Computed values

Fe5 Ni1 Pt4 (P4/mmm), uniaxial strain ∥ [001]: +1.5% by HSE06 (remark: doubtful: the cell isn't fully relaxed) -> calculated band gap 0.00 eV
ordered Cs$_{2.5}$K$_{0.5}$As (P$\bar{6}$m2) by HSE06 -> calculated band gap 0.29 eV
Se2 Y3 (R$\bar{3}$m), lattice fixed to that of In$_3$Se$_2$ by LAK -> calculated band gap 0.00 eV
Sn5 Sr1 Te6 (C2/m) by r2SCANh -> calculated band gap 0.90 eV
Ag1 Ni3 Sb1 Sn2 (Cm) by HISS -> calculated band gap 0.00 eV
Bi2 P1 Y3 (P$\bar{3}$m1) by MS0 -> calculated band gap 0.00 eV
F8 Mg1 O2 V2 (C2/m) by r2SCAN+D3(BJ) -> calculated band gap 3.66 eV
calcia by AM05 -> calculated band gap 3.60 eV; vs experiment: band gap 6.9 eV (direct, optical)
C6 F8 O4 (P$\bar{1}$) by PBEsol+D3(BJ) -> calculated band gap 3.07 eV
Hf1 N4 Ti2 V1 (R3m), (0001) in-plane biaxial strain of +1.5% by mBEEF -> calculated band gap 0.00 eV
3R-molybdenum(IV) sulfide, shear strain of +6.75% between the [11$\bar{2}$0] and [0001] directions by HSE06+D3 -> calculated band gap 1.56 eV
N5 Si1 Zr4 (R$\bar{3}$m), under 4 GPa pressure by LDA -> calculated band gap 0.00 eV
Ge4 Ir5 Ru1 Ta2 (I4/mmm), lattice fixed to that of Ta$_2$Ir$_5$RuSi$_4$ by HSE06 -> calculated band gap 0.00 eV
Hf1 Ni4 Sb4 Ti2 (Ama2), lattice fixed to that of HfTi$_2$Pt$_4$Sb$_4$ by HSE06 -> calculated band gap 0.74 eV
SrTa2O6 (C2/m), +1.5% biaxial strain in the (100) plane by HSE06 -> calculated band gap 5.68 eV; vs experiment: unstrained SrTa2O6 (Pnma): band gap 4.4 eV (powder, diffuse-reflection absorption spectroscopy)
C14H8O2 (P21/c) by HSE06+D3(BJ) -> calculated band gap 3.58 eV
Ca1 Pd2 Sn2 Y1 (P$\bar{3}$m1) by HSE06 -> calculated band gap 0.00 eV
lead tetroxide (Pbam) by HSE06 -> calculated band gap 1.87 eV; vs experiment: Pb3O4 (red lead, P42/mbc): band gap 2.25 eV
CZGS (Ama2) by HSE06 -> calculated band gap 1.68 eV; vs experiment: Cu2ZnGeS4 (phase not stated): band gap 2.04 eV
C$_4$H$_5$BrN$_2$O (P$\bar{1}$) by HSE06+D3(BJ) -> calculated band gap 5.20 eV
aluminium tetraoxycarbide (Cmc2$_1$) by M06-HF -> calculated band gap 10.21 eV
ordered Ta$_{0.125}$Nb$_{0.875}$ (Immm), lattice fixed to that of TaMo$_7$ by HISS -> calculated band gap 0.00 eV
Ba1 Cu2 O2 (I4$_1$/amd), (110)-plane biaxial strain: +3%, cell clamped out of plane by HSEsol -> calculated band gap 2.80 eV
Nb8Ni (Fmmm), at 4 GPa by BLYP -> calculated band gap 0.00 eV
GeSi3C3Sn (P3m1), -3% uniaxial strain along [0001] by rMS-RPBEl -> calculated band gap 0.00 eV
Ca3 Ge1 O5 (I4/mcm) by DD-PBE0 -> calculated band gap 5.22 eV
Cu1 Ni3 Pt4 (P4/mmm) by GAM -> calculated band gap 0.00 eV
Au1 F6 Ti1 (Fm$\bar{3}$m), lattice fixed to that of HfAuF$_6$ by LDA -> calculated band gap 0.00 eV
Ge2 Hf1 S1 Se5 (Cm) by HSE06+D3 -> calculated band gap 0.76 eV
ordered SrMg$_{0.25}$Zn$_{0.75}$Ge (Imm2) by HSE06 -> calculated band gap 0.00 eV
ordered Na$_{0.5}$Li$_{0.5}$Sn$_2$Cl$_5$ (I422) by vdW-DF-cx -> calculated band gap 2.70 eV
In2 Mg1 N4 Sn1 (I$\bar{4}$2m), lattice fixed to that of MgIn$_2$GeN$_4$ by M06-SX -> calculated band gap 2.05 eV